Simulation summary

1. LiNb14O15 (lithium niobium oxide) (space group Pmmm): r2SCAN meta-GGA shear modulus 136 GPa, Young's modulus 343 GPa
2. Ti3C2N (space group P-3m1): r2SCAN meta-GGA density 5.05 g/cm³, energy above competing phases 6 meV/atom, states at Fermi level 0.22 per eV per atom
3. Sc9Ti2Ta2C11 (scandium titanium tantalum carbide) (space group P1): r2SCAN meta-GGA density 5.19 g/cm³, cohesive energy 6.76 eV/atom, states at Fermi level 0.029 per eV per atom
4. Zr11C10O2 (space group P-3m1): DFT (PBEsol) net magnetic moment 0.00 μB per atom
5. Ni15Au6Si (nickel gold silicide) (space group P3): r2SCAN meta-GGA volume 12.6 Å³ per atom
6. Ta2Si (space group I4/mcm): r2SCAN meta-GGA shear modulus 125 GPa, Young's modulus 317 GPa
7. orthorhombic PtSi (space group Pnma), (011) surface: r2SCAN meta-GGA work function 4.97 eV [observed: PtSi (Pnma): work function = 5.4 eV (approximate mid-value of reported values)]
8. BaNb3Te3 (barium niobium telluride) (space group P6_3/m): r2SCAN+rVV10 density 6.86 g/cm³, energy above competing phases 38 meV/atom, cohesive energy 5.14 eV/atom, states at Fermi level 0.65 per eV per atom
9. Pa2O3(OH)4·5H2O (space group C2): r2SCAN+rVV10 net magnetic moment 0.00 μB per atom
10. Al2W3N6 (space group P63/mcm): r2SCAN meta-GGA electronic permittivity by r2SCAN 10.71
11. CsAl3Sb2Te2 (space group R3m): HSE06+D3 density 4.54 g/cm³, energy above competing phases 239 meV/atom
12. SnTe (stannous telluride) (space group R-3): r2SCAN+rVV10 volume 44.5 Å³ per atom [observed: SnTe (Fm-3m): volume = 31.45 Å³/atom (diffraction)]
13. LaNbO4 (lanthanum orthoniobate) (space group I4_1/a): r2SCAN meta-GGA static dielectric constant 16.8 [observed: LaNbO4 (phase not stated): static permittivity = 19.3 (ceramic, sintered at 1250 C)]
14. W2ReSi (tungsten rhenium silicide) (space group P4/nmm): r2SCAN meta-GGA bulk modulus 302 GPa
15. CrV3O9 (chromium vanadium oxide) (space group P6_3/mmc), (10-10) surface plane, on: cation: r2SCAN meta-GGA adsorption energy of H2O on a metal or metalloid ion -1.61 eV, adsorption energy of NH3 on a metal or metalloid ion -1.89 eV, adsorption energy of H2O on a metal or metalloid ion less that of NH3 0.29 eV
16. TaNb11Si11B (space group Cm): r2SCAN meta-GGA calculated band gap 0.00 eV
17. ordered MnCoNiSn0.5Ge0.5 (space group P-4m2): r2SCAN meta-GGA formation energy -0.20 eV per atom
18. RhIr3Si2 (rhodium iridium silicide) (space group P2_1/m): r2SCAN meta-GGA formation energy -0.56 eV per atom
19. ScSiS3 (space group R-3): r2SCAN+rVV10 density 2.66 g/cm³, cohesive energy 5.05 eV/atom
20. MgGa2GeP4 (space group I-4): r2SCAN meta-GGA net magnetic moment 0.00 μB per atom
21. Yb2Pa2O7 (ytterbium protactinium oxide) (space group Fd-3m): r2SCAN meta-GGA shear modulus 67 GPa, Young's modulus 167 GPa
22. CuGeAsTe (space group C2/m): r2SCAN+rVV10 calculated band gap 0.00 eV
23. Li31CmPO8Cl15 (space group P4mm): HSE06 hybrid DFT calculated band gap 2.94 eV
24. LiCa2ICl3F (space group P-1), (001) surface plane: r2SCAN+rVV10 ionization potential 7.60 eV
25. Ni6Cr2O9 (space group P-31m), (2-1-12) surface: r2SCAN meta-GGA ionization potential 4.62 eV
26. K2SrO2 (potassium strontium oxide) (space group P-3m1): G0W0@r2SCAN calculated band gap by G0W0 3.90 eV
27. LiTaIrGa (space group F-43m): the study of doping limits (r2SCAN+rVV10, against HSE06's band edges) p-type doping limit above the valence-band top -0.59 eV, n-type doping limit below the conduction-band bottom 0.48 eV
28. YBi3O6 (yttrium bismuth oxide) (space group P2/c): r2SCAN+U volume 17.3 Å³ per atom
29. K2B4N5H (space group Pnma): r2SCAN meta-GGA volume 13.8 Å³ per atom
30. La6IrO12 (lanthanum iridium oxide) (space group R-3): r2SCAN meta-GGA volume 16.0 Å³ per atom
31. CuTi19N20 (copper titanium nitride) (space group Imma), neutral vacant nitrogen site, at the N-rich extreme: r2SCAN meta-GGA formation energy 0.53 eV
32. Ni5SbTe2 (space group I4/mmm): r2SCAN+rVV10 volume 16.9 Å³ per atom